Computed values

With r2SCAN+U+rVV10, we obtain for C2H9Cl2NNiO4 (space group #4) an elastic constant C46 of 2.7 GPa.
Calculations on YNpBr6 (space group C2) with r2SCAN+rVV10 yield a total magnetic moment per atom of 0.50 μB/atom.
Calculations on Al8CoCu2 (space group #12) with DFT-r2SCAN yield a Co 3d orbital occupancy per atom of 8.2, a barycentre of the filled part of the Co 3d band referenced to the Fermi energy of -2.11 eV, a Cu 3d orbital occupancy per atom of 9.7, a barycentre of the filled part of the Cu 3d band referenced to the Fermi energy of -4.38 eV, an Al 3p orbital occupancy per atom of 2.2 and a barycentre of the filled part of the Al 3p band referenced to the Fermi energy of -4.38 eV.
Calculations on Na2Cd3(P2O7)2 (space group P-1) with DFT-r2SCAN yield an elastic constant C45 of 9.0 GPa, an elastic constant C46 of -0.7 GPa and an elastic constant C56 of 5.1 GPa.
Calculations on the 155Gd Mössbauer spectrum of CoGd6Te2 (space group #189) with r2SCAN+rVV10 yield a site-averaged isomer shift δIS (rel. to SmPd3 source) of 0.26 mm/s.
With DFT-r2SCAN, we obtain for CrIrSiV (space group #216) an imaginary part of the dielectric constant due to interband transitions at 0.5 eV of 4.0, an imaginary part of the dielectric constant due to interband transitions at 0.75 eV of 4.8, an imaginary part of the dielectric constant due to interband transitions at 1 eV of 10, an imaginary part of the dielectric constant due to interband transitions at 1.25 eV of 32, an imaginary part of the dielectric constant due to interband transitions at 1.5 eV of 38 and an imaginary part of the dielectric constant due to interband transitions at 2 eV of 48.
With r2SCAN+rVV10, we obtain for La3As2Se (space group Immm) a La 5d orbital occupancy per atom of 2.0, a La 4f orbital occupancy per atom of 0.2, a barycentre of the filled part of the La 4f band referenced to the Fermi energy of -2.26 eV, an As 4s orbital occupancy per atom of 1.5, a barycentre of the filled part of the As 4s band referenced to the Fermi energy of -10.45 eV and an As 4p orbital occupancy per atom of 3.8.
Measurements on BiK9P4S16 (P21212) find a volume of 26.44 Å³/atom (273 K, diffraction). Calculations on BiK9P4S16 (space group #18) with r2SCAN+rVV10 yield a volume of 25.8 A^3/atom.
Calculations on BiCsNa2 (space group #59) with r2SCAN+rVV10 shifted to the HSE06 gap yield a real part of the refractive index for E ∥ a at 589 nm of 3.74, a real part of the refractive index for E ∥ b at 589 nm of 3.35 and a refractive index n in the crystallographic c direction at λ = 589 nm of 3.55.
Calculations on C2H6N8O4 (space group #2) with r2SCAN+rVV10 yield a mean C Bader volume of 7.2 Å³, a mean H Bader volume of 4.0 Å³, a mean O Bader volume of 15.4 Å³ and a mean N Bader volume of 11.1 Å³.
Calculations on Mg2ZnSn (space group P4/mmm) with DFT-r2SCAN yield a Zn 3d PDOS at EF (states/eV/Zn atom) of 0.008, a Sn 5s PDOS at EF (states/eV/Sn atom) of 0.032 and a Sn 5p PDOS at EF (states/eV/Sn atom) of 0.47.
Calculations on InScZr6 (space group #187) with DFT-r2SCAN yield a K0 of 90 GPa.
With DFT-r2SCAN, we obtain for Sr5Pd2 (space group C2/c) a Sr 4d PDOS at EF (states/eV/Sr atom) of 0.53 and a Pd 4d PDOS at EF (states/eV/Pd atom) of 0.070.
With DFT-r2SCAN, we obtain for GaMn3Rh4 (space group #139) a Fermi-level density of states of 0.63 per eV per atom.
With r2SCAN+rVV10, we obtain for AcBrMgSn (space group #166) a computed smallest direct gap of 1.18 eV and a computed band gap with SOC of 0.73 eV.
With DFT-r2SCAN, we obtain for Mg3Ir2Al7 (space group C2/c) a computed band gap Eg of 0.00 eV.
Calculations on AlMo2V5 (space group #139) with DFT-r2SCAN yield an Al quadrupolar coupling constant CQ (absolute value) of 0.237 MHz and a position of the highest-frequency peak in the aluminum NQR spectrum of 0.071 MHz.
With DFT-r2SCAN, we obtain for AlBi2Sc6 (space group #189) a saturation magnetization of 0.30 T and a spin polarisation P(EF) of -56 %.
Calculations on LaSe4Sn2 (space group #63) with r2SCAN+rVV10 yield a volume-normalised absorption cross-section of a small spherical particle in water over 400–700 nm of 8.8 μm²/μm³ and a volume-normalised absorption cross-section of a small spherical particle in water over 700–1350 nm of 2.3 μm²/μm³.
Calculations on Mg2Pd9Y (space group #123) with DFT-r2SCAN yield a reflectance trough wavelength of 670 nm and a reflectance at the local minimum of the reflection spectrum of 50 %.
With r2SCAN+rVV10, we obtain for Cl6CuKSb (space group #1) an electron effective mass mn* (density of states) of 12 m0, an effective DOS Nc (T = 300 K) of 1.1e+21 per cm³, a gap to the next-higher conduction band in the same spin channel of 2.45 eV, an effective mass of a hole (m*h) of 6.9 m0, a DOS effective mass m*_DOS (holes) of 8.2 m0 and a Nv at 300 K of 5.9e+20 per cm³.
Calculations on I6In2MgSr (space group #146) with r2SCAN+rVV10 yield a Mg quadrupolar coupling constant CQ (absolute value) of 0.337 MHz and a position of the highest-frequency peak in the magnesium NQR spectrum of 0.101 MHz.
With r2SCAN+rVV10, we obtain for C6H4O2NCl (space group #2) a N 2p orbital occupancy per atom of 3.5, an occupied N 2p band center relative to the valence band maximum of -3.89 eV, a Cl 3p orbital occupancy per atom of 5.0 and an occupied Cl 3p band center relative to the valence band maximum of -2.56 eV.
Calculations on AcNbO6V (space group #5) with r2SCAN+U yield a principal component of the electric field gradient at the vanadium site of 5.31 ×10²¹ V/m², a quadrupole asymmetry parameter for vanadium of 0.04, a V quadrupolar coupling constant CQ (absolute value) of 6.68 MHz and a position of the highest-frequency peak in the vanadium NQR spectrum of 1.43 MHz.